LaYSi<sub>2</sub>Te<sub>6</sub> (space group R3) | r²SCAN+rVV10 | magnetization M: 0.00 μB/atom
V2FeBeAs2 (space group P-4m2) | r²SCAN+rVV10 | crystallographic density D<sub>x</sub>: 6.79 g/cm3 | energy relative to competing phases: 209 meV per atom | E<sub>coh</sub>: 4.43 eV/atom | total DOS at the Fermi energy: 0.60 per eV per atom
MnFeAlO<sub>4</sub> (space group Imma) | r2SCAN meta-GGA | ΔE<sub>f</sub>: -2.35 eV/atom
Sr<sub>2</sub>GeSe<sub>4</sub> (space group Ama2) | HSEsol | mean atomic volume: 28.3 Å³/atom; vs measured: volume 28.70 Å³/atom (diffraction)
Li5Fe3O8 (space group F222) | r²SCAN+U | magnetization M: 0.00 μB/atom
CoNiB<sub>2</sub> (space group I4<sub>1</sub>md) | DFT (PBE) | ΔE<sub>f</sub>: -0.31 eV/atom
Ti<sub>2</sub>NbRu (space group P4/mmm) | r2SCAN meta-GGA | mean atomic volume: 15.9 Å³/atom
defect chalcopyrite ZnGa<sub>2</sub>Se<sub>4</sub> | rev-vdW-DF2 | calculated VBM–CBM gap: 1.31 eV; vs measured: band gap 2.2 eV (defect chalcopyrite, 298 K, approximate)
Cs3La2Bi3 (space group Pmmn) | HSE06 hybrid DFT | calculated VBM–CBM gap: 0.88 eV
FeSi-type CrGe | DFT (PBE) | ΔE<sub>f</sub>: 0.02 eV/atom
α-NaAlO<sub>2</sub> | r2SCAN meta-GGA | electronic contribution to the dielectric constant: 2.78 | lowest zone-center optical phonon frequency: 208 1/cm | highest phonon frequency at Γ with the non-analytical term correction: 824 1/cm
KSnAs (space group P6<sub>3</sub>mc) | r2SCAN meta-GGA | crystallographic density D<sub>x</sub>: 4.07 g/cm3 | energy relative to competing phases: -37 meV per atom | E<sub>coh</sub>: 2.81 eV/atom
CsCaBi (space group Pnma) | r²SCAN+rVV10 | shear modulus: 14 GPa | E: 34 GPa
UNi2Si2 (space group P4/nmm) | r2SCAN meta-GGA | shear modulus: 82 GPa | E: 208 GPa
VTcCl<sub>6</sub> (space group P312), element: Tc | PBEsol+U+V (U and V by linear response) | maximum atomic moment m<sub>max</sub> within PBEsol+U+V: 2.47 μB
LiRhTl<sub>2</sub> (space group Fm-3m) | r2SCAN meta-GGA | ΔE<sub>f</sub>: -0.14 eV/atom